Compound, Symmetry, System, Functional, Remark, Result, expt.
TiRh4Zn2Ge, No. 123, +1% (001) biaxial strain, r²SCAN, -, N(E) within ~0.2 eV of EF 0.313 states/eV per atom; total energy per atom referenced to zero strain 2.153 meV per atom; direction-averaged in-plane stress σip (positive for tension) 2.166 GPa, -
scheelite SrWO4, -, "(110) in-plane biaxial strain of -3.6%, no out-of-plane cell relaxation", r²SCAN, doubtful: two programs disagree under PBEsol, total energy per atom referenced to zero strain 24.17 meV per atom, -
MnNF, No. 31, P = 4 GPa, r²SCAN, -, mean atomic volume 9.7 Å³ per atom, -
SrIrRhO6, No. 149, -, optB88-vdW, -, N(E) within ~0.4 eV of EF 0.683 states/eV per atom; DOS spin polarization near EF 8.14 %; maximum atom-resolved spin moment 0.726 μ_B, -
Zr3Sn, No. 194, -, r²SCAN, -, mean atomic volume 22.3 Å³ per atom, Zr3Sn (Pm-3n): volume = 22.31 Å³/atom (diffraction)
Rb3Cs3Cd6AsP5, No. 157, -, revPBE0, -, "calculated direct gap Eg,dir 1.542 eV", -
VSe2, No. 160, P = 0.5 GPa, r²SCAN, -, maximum atom-resolved spin moment 1.117 μ_B, -
PuZn2, Fd-3m, -, PET-OMat-S (machine-learned potential), -, bulk modulus B 57 GPa, -
Co2NiGa3, P4/mmm, -, rVV10, -, N(E) within ~0.2 eV of EF 0.508 states/eV per atom, -
Zn3Pb2S4Se, No. 119, -, HSE06, -, calculated band gap 0.50 eV, -
MgNbRh2, No. 225, -, PBEsol+SOC, -, N(E) within ~0.2 eV of EF 0.822 states/eV per atom, -
Hg3Zn4Te7, No. 8, -, BEEF-vdW, doubtful: the gap is so narrow that the bands may be inverted, directional harmonic mean hole mass ⟨1/mh*⟩⁻¹ 0.065 mₑ, -
Mn2CoSi3, No. 65, -, r²SCAN, not the ground state, mean atomic volume 13.4 Å³ per atom, -
Co3Ga, I4/mmm, -, PBEsol, -, N(E) within ~0.2 eV of EF 1.490 states/eV per atom; Fermi-surface average of vF 1.980 10⁵ m/s; DOS spin polarization near EF -74.97 %; maximum atom-resolved spin moment 1.541 μ_B, -
Ag2CdGeSSe3, No. 8, -, HSE06, -, a 8.190 Å; b lattice parameter 8.290 Å; c-axis length 7.293 Å; calculated density 5.400 g/cm^3; mean nearest-neighbour (NN) spacing 2.410 Å, -
LiRu3C, Pm-3m, -, PBEsol, without LO-TO splitting, top zone-centre optical mode 569 cm-1, -